1. B1 calcium oxide (001), 7.2 Å film: HSE06@PBE electron affinity χ 1.1 eV; vs experiment: CaO (Fm-3m): electron affinity 1 eV
2. Ge$_3$H, sheet, with Cl for the outermost H: PBEsol electron affinity χ 5.6 eV
3. alpha-gallium oxide (0001) (R-3c, No. 167), 4.5 Å film: PBE+D3 electron affinity χ 3.9 eV; vs experiment: Ga2O3 (C2/m): electron affinity 4 eV
4. BiF3 (Pnma), (010) surface, 7.2 Å film: PBE+D3 electron affinity χ 4.1 eV
5. Br$_2$Cl$_3$K$_5$ (11-20) (R-3m, No. 166), 6.8 Å film: PBEsol electron affinity χ 1.6 eV
6. PdSSe (001) (P2$_1$/c, No. 14), 5.8 Å film: PBE electron affinity χ 4.6 eV
7. CsKH2F4 (I422), (100) surface, 5.9 Å film: HSE06@PBE (remark: doubtful: the cells may differ in a second way, such as a distortion that only some of them made, so their differences needn't come from the stated change) electron affinity χ 1.0 eV
8. BiSbSeTe2, sheet: PBE electron affinity χ 4.5 eV
9. hafnium titanate (001) (P2/c, No. 13), 7.6 Å film: WC electron affinity χ 3.6 eV
10. Sb$_2$SnTe$_4$, point defect $\mathrm{Bi_{Sb}}$ in a sheet, 1 in 8: HSE06@PBE electron affinity χ 4.1 eV
11. ZrNBr (Pmmn), sheet, 2 layers: HSE06@PBE electron affinity χ 3.9 eV
12. HfPtSi (110) (F-43m, No. 216), 10.8 Å film: PBE electron affinity χ 4.0 eV
13. PbSnS2 (R-3m), (11-20) surface, 4.2 Å film: LDA electron affinity χ 3.5 eV
14. lutetium fluoride (10-10) (P-3m1, No. 164), 6.6 Å film: PBE+D3(BJ) electron affinity χ 2.0 eV
15. lanthanum iodide (R-3, No. 148), sheet, 1 layer: PBE+D4 electron affinity χ 3.7 eV
16. HgSe$_2$Zn (11-20) (R3m, No. 160), 8.3 Å film: LDA electron affinity χ 4.5 eV
17. 2H-WTe2 (P63/mmc), sheet, 2 layers: PBE electron affinity χ 3.5 eV
18. Bi$_2$Sb$_4$Te$_9$, neutral point defect $\mathrm{V_{Te}}$ (site 8 of 9) in a sheet, 30-atom cell: HSE06@PBE electron affinity χ 4.2 eV
19. AuGaSTe (11-20) (R3m, No. 160), 4.3 Å film: PBE electron affinity χ 3.7 eV
20. AsGe$_2$P, sheet: rSCAN (remark: doubtful) electron affinity χ 3.9 eV
21. hafnium oxide (100) (P4$_2$/nmc, No. 137), 5.3 Å film: LDA electron affinity χ 2.4 eV; vs experiment: HfO2 (phase not stated): electron affinity 2.5 eV
22. Cd$_2$HgS$_2$Te (11-20) (P3m1, No. 156), 6.4 Å film: PW91 electron affinity χ 4.1 eV
23. Ge4H, sheet, with Cl for the outermost H: WC electron affinity χ 5.3 eV
24. altaite (lead telluride), (001) surface, 16.1 Å film: r²SCAN electron affinity χ 3.6 eV; vs experiment: PbTe (Fm-3m): electron affinity 4.6 eV (photoemission)
25. gallium(II) sulfide (R-3m, No. 166), sheet, 1 layer: PBE+D3 electron affinity χ 3.4 eV
26. Sn2F3I (Cmcm), (110) surface, 4.1 Å film: PBEsol+D3 electron affinity χ 2.8 eV
27. In6TeSe2S3 (Cm), sheet, 2 layers: LDA (remark: doubtful) electron affinity χ 5.2 eV
28. WSSe (P-3m1), sheet, 2 layers: HSE06@PBE electron affinity χ 3.1 eV
29. PbSnTe$_2$ (110) (P4/mmm, No. 123), 13.0 Å film: RPBE electron affinity χ 3.4 eV
30. gamma-lithium aluminate (001), 4.7 Å film: PW91 electron affinity χ 2.6 eV
31. Al$_5$InSb$_6$ (10-10) (P31m, No. 157), 13.1 Å film: PBE+D4 electron affinity χ 4.0 eV
32. Br$_2$N$_2$NbSc (Pmm2, No. 25), sheet, 2 layers: HSE06 (remark: doubtful) electron affinity χ 6.9 eV